vdW-DF-cx run on Heusler TiFe₂Sn, biaxial ε∥ = -2.4%, (001) plane finished: volume per atom = 13.1 A^3/atom; vs expt.: unstrained TiFe2Sn (Fm-3m): volume = 14.01 Å³/atom (diffraction)
EAM (force field) run on Co4Al3Fe [P4/mmm], P4/mmm order with 33% unlike pairs finished: volume per atom = 12.6 A^3/atom
GW (G₀W₀@PBE) run on cubic BaTiO3 [Pm-3m] finished: calculated bandgap energy = 3.03 eV; vs expt.: band gap = 3.41 eV (thermal gap from high-temperature equilibrium conductivity (above 600 C), conductivity minimum vs PO2)
PBEsol run on BaSrRu2O6 [Fm-3m] finished: magnetization M = 0.32 μB per atom
HSE06 run on WS₂, nanosheet (remark: doubtful: the step to a band edge, which was taken from another method's bands, may not hold here) finished: ionization potential = 6.13 eV
r2SCAN+SOC run on gray tin (Sn), +1.5% biaxial (001) strain at constant perpendicular cell length finished: density of states within about 0.2 eV of the Fermi energy = 0.051 states/eV per atom
revPBE run on V3Mn3Si2 [Pm] finished: density of states within about 0.2 eV of the Fermi energy = 0.836 states/eV per atom
r²SCAN run on LuIn3 [Pm-3m] finished: bulk modulus B0 = 62 GPa